Calculated properties

At the DFT (PBEsol) level, ScSiGeTaO8 in I-4m2 shows a calculated maximum gap around the Fermi energy of 3.806 eV and a calculated electronic gap between occupied and empty levels of 3.806 eV.

At the DD-RSH-CAM level, AlAg2BO4 in I-4 shows a calculated maximum gap around the Fermi energy of 3.944 eV and a calculated electronic gap between occupied and empty levels of 3.944 eV.

According to GW (G0W0 from r²SCAN), the neutral tellurium vacancy (V_Te) (next to 6 Pb) in Pb2SrTe3 in P-3m1 (24-atom cell) has a calculated maximum gap around the Fermi energy of 1.389 eV and a calculated electronic gap between occupied and empty levels of 1.389 eV.

In experiments on PtCoLa2O6 (P21/c), the ordered moment is 2.8 μB (monoclinic double perovskite, for Co, 12 K, neutron powder diffraction). At the hybrid DFT (HSE06) level, double perovskite PtCoLa2O6 shows a calculated maximum gap around the Fermi energy of 3.195 eV, a calculated electronic gap between occupied and empty levels of 3.195 eV and a highest spin moment of any atom of 2.644 Bohr magnetons.